Simulation summary

We ran DFT-PBEsol on rhombohedral CsNbF₆ (cesium hexafluoroniobate(V)) (R-3) (ε_[0001] = -1.5%, uniaxial) (remark: doubtful) and found that its unit-cell parameter a is 7.996 Å. When unstrained CsNbF6 (R-3) is measured, a = 7.866, c = 8.162 Å (diffraction). When γ-CuTi (P4/nmm) (-0.75% equibiaxial strain in (110)) is calculated with DFT-PBEsol, the unit-cell parameter a is 3.074 Å, the c is 5.799 Å, the ρ is 6.754 g/cm3, the mean nearest-neighbour (NN) spacing is 2.547 Å, the d_min(Ti–first shell) is 2.585 Å and the longest Ti bond length in the first coordination shell is 3.102 Å. Experiment gives unstrained CuTi (amorphous) a density of 6.25 g/cm³. Experiment gives unstrained CuTi (CuTi type (B11), P4/nmm) a = 3.11 Å (Ti-rich side). We ran PBE+U on rhombohedral Ni₃Mn₃O₈ (R-3m) and found that its unit-cell parameter a is 6.002 Å and its c is 14.58 Å. We ran DFT-r2SCAN on NbMoCN (P3m1) (+1% uniaxial strain along [0001]) and found that its unit-cell parameter a is 2.949 Å, its c is 5.593 Å, its ρ is 8.470 g/cm3, its mean nearest-neighbour (NN) spacing is 2.178 Å, its d_min(C–first shell) is 2.153 Å and its longest C bond length in the first coordination shell is 2.228 Å. We ran DFT-PBEsol on orthorhombic AgPd₂ (Cmcm) (under an applied pressure of 8 GPa) and found that its unit-cell parameter a is 3.913 Å, its unit-cell edge length b is 11.67 Å, its c is 3.824 Å, its ρ is 12.20 g/cm3 and its mean nearest-neighbour (NN) spacing is 2.719 Å. We ran DFT-r2SCAN on orthorhombic Cu₃Ba₂YO₇ and found that its unit-cell parameter a is 3.813 Å, its unit-cell edge length b is 3.882 Å, its c is 11.62 Å, its ρ is 6.429 g/cm3, its mean nearest-neighbour (NN) spacing is 2.078 Å and its d_min(Y–first shell) is 2.380 Å. When it is measured, a = 3.812, b = 3.881, c = 11.63 Å (diffraction, on the paper's own axes) and the density is 6.38 g/cm³ (300 K, oxygen content 7-y, X-ray density). We ran DFT-PBEsol on orthorhombic VRb₂PAs (Immm) (under an applied pressure of 1.5 GPa) and found that its unit-cell parameter a is 4.690 Å, its unit-cell edge length b is 4.845 Å, its c is 11.38 Å, its ρ is 4.210 g/cm3, its mean nearest-neighbour (NN) spacing is 2.726 Å and its d_min(V–first shell) is 2.345 Å. When rhombohedral GaNaOTe (R3m) (under an applied pressure of 2 GPa) is calculated with DFT (LDA), the unit-cell parameter a is 3.313 Å, the c is 21.03 Å, the ρ is 5.889 g/cm3, the mean nearest-neighbour (NN) spacing is 2.384 Å and the mean bond length between the Na site and its 12 nearest neighbours is 2.968 Å.